Calculated properties

Within DFT (PBEsol), Li2MgBi [No. 123] is found to have a cell volume per atom of 21.0 Å^3/atom. Within DFT (PBE), ordered Mg2Si0.5Ge0.5 [No. 123] is found to have a cell volume per atom of 21.7 Å^3/atom. Within DFT (PBE), PtPdSi2 [No. 11] is found to have a cell volume per atom of 15.2 Å^3/atom. Within rigid-ion Morse (force field), ordered Mg0.75Zn0.25O [No. 166] is found to have a cell volume per atom of 9.4 Å^3/atom. Within MACE-MPA-0 (machine-learned potential), Lu2Si4TaNbO16 [P-4m2] is found to have a cell volume per atom of 11.1 Å^3/atom. Within SevenNet-0 (machine-learned potential), Fe2RuPb [Fm-3m] is found to have a cell volume per atom of 15.3 Å^3/atom. In experiments on Rb2S (Fm-3m), the volume is 37.31 Å³/atom (diffraction). Within DFT (r2SCAN), antifluorite rubidium sulfide [No. 225] is found to have a cell volume per atom of 39.1 Å^3/atom. Ga2AsBr [No. 31] was studied in MACE-MPA-0 (machine-learned potential) (remark: doubtful: it relaxed to a cell whose proportions differ from the given one's by over 8%), where its cell volume per atom equals 30.7 Å^3/atom. B2NP [No. 160] was studied in DFT (PBEsol), where its cell volume per atom equals 8.7 Å^3/atom. AuAg [No. 187] was studied in EAM (force field), where its cell volume per atom equals 16.8 Å^3/atom. Within PET-MAD-S 1.6 (machine-learned potential), In3Al2As4P [No. 1] is found to have a cell volume per atom of 25.5 Å^3/atom. In the lab, Cd2SnO4 (Pbam) shows a volume of 12.51 Å³/atom (diffraction). cubic cadmium stannate was studied in BLYP, where its cell volume per atom equals 15.2 Å^3/atom.